formula, symmetry, system, experiment, functional, remark, result
RbKNaSb, "F-43m, no. 216", "bismuth on the antimony site (BiSb), 1 in 8", -, mBJ, -, calculated widest gap near the Fermi level 1.754 eV; calculated gap between filled and empty levels 1.754 eV
SiO2, R-3, "Ga substituting for Si, 16.7% Ga", undoped SiO2 (phase not stated): band gap = 9.0 eV (indirect), hybrid DFT (HSE06), -, calculated widest gap near the Fermi level 4.752 eV; calculated gap between filled and empty levels 2.060 eV; net spin moment of the cell 1 μB; largest spin moment on one atom 0.413 μB
CsTlI4, P21/c, "Cl substituting for I (3-fold site), 1 in 16", -, DFT (r2SCAN), -, calculated widest gap near the Fermi level 2.346 eV; calculated gap between filled and empty levels 1.606 eV
wurtzite ZnSe, P63mc, "Ta substituting for Zn, 12.5% Ta", "undoped ZnSe (P63mc): band gap = 2.87 eV (single crystal, 15 K, optical transmission)", hybrid DFT (HSE06), -, calculated widest gap near the Fermi level 1.202 eV; net spin moment of the cell 3 μB; largest spin moment on one atom 1.571 μB
LiAg3Cl4, I-42m, "S substituting for Cl, 6.25% S", -, hybrid DFT (HSE06), "doubtful: the run may have ended in a false, metastable or unconverged electronic or spin state", calculated widest gap near the Fermi level 2.490 eV; calculated gap between filled and empty levels 0.000 eV; net spin moment of the cell 0.001 μB; largest spin moment on one atom 0.001 μB
BaZrSiO5, "C2/c, no. 15", -, -, DD-PBE0, -, calculated widest gap near the Fermi level 6.736 eV; calculated gap between filled and empty levels 6.736 eV
BaZn2Si2O7, "Cmcm, no. 63", "mercury on the zinc site (HgZn), 8.33% Hg", -, DD-r2SCANH, -, calculated widest gap near the Fermi level 6.678 eV; calculated gap between filled and empty levels 6.678 eV
ordered Sr2PCl0.5Br0.5, "P2/m, no. 10", -, -, BLYP, -, calculated widest gap near the Fermi level 1.759 eV; calculated gap between filled and empty levels 1.759 eV
Ga2AlN3, "Cc, no. 9", -, "Ga2AlN3 (alloy, P63mc): band gap = 4.09 eV (film, photoluminescence peak)", RS-DDH, -, calculated widest gap near the Fermi level 4.325 eV; calculated gap between filled and empty levels 4.325 eV
ordered In0.75Al0.25P0.75As0.25, "Cm, no. 8", "neutral vacant arsenic site (VAs) (site 2 of 2), 32-atom cell", -, hybrid DFT (HSE06), -, calculated widest gap near the Fermi level 0.817 eV; calculated gap between filled and empty levels 0.000 eV
TiPt3S8, P-3m1, -, -, HSE06+D3(BJ), -, calculated widest gap near the Fermi level 0.616 eV; calculated gap between filled and empty levels 0.616 eV
SrCa2O3, "P-3m1, no. 164", "indium on the calcium site (InCa), 1 in 8", -, hybrid DFT (HSE06), -, calculated widest gap near the Fermi level 2.749 eV; calculated gap between filled and empty levels 0.610 eV; net spin moment of the cell 1 μB; largest spin moment on one atom 0.378 μB
K9Ba9Sb8Te, "R3m, no. 160", far pair, -, mBEEF, -, calculated widest gap near the Fermi level 1.112 eV; calculated gap between filled and empty levels 0.000 eV
TlSe-type In0.5Ga0.5Te, -, "manganese on the indium site (MnIn), 1 in 8", -, HSEsol, "doubtful: the moment doesn't fit the electron count, so bands are partly filled on this k-mesh", calculated widest gap near the Fermi level 0.218 eV; calculated gap between filled and empty levels 0.000 eV; net spin moment of the cell 5.75 μB; largest spin moment on one atom 5.161 μB
NaMg2AlS4, "I-42m, no. 121", -, -, DSH, -, calculated widest gap near the Fermi level 5.514 eV; calculated gap between filled and empty levels 5.514 eV
Ga2AlPSb2, "Cm, no. 8", -, -, DFT-PBEsol, "doubtful: the k-points may have missed a band edge, or a crossing of bands", calculated widest gap near the Fermi level 0.725 eV; calculated gap between filled and empty levels 0.725 eV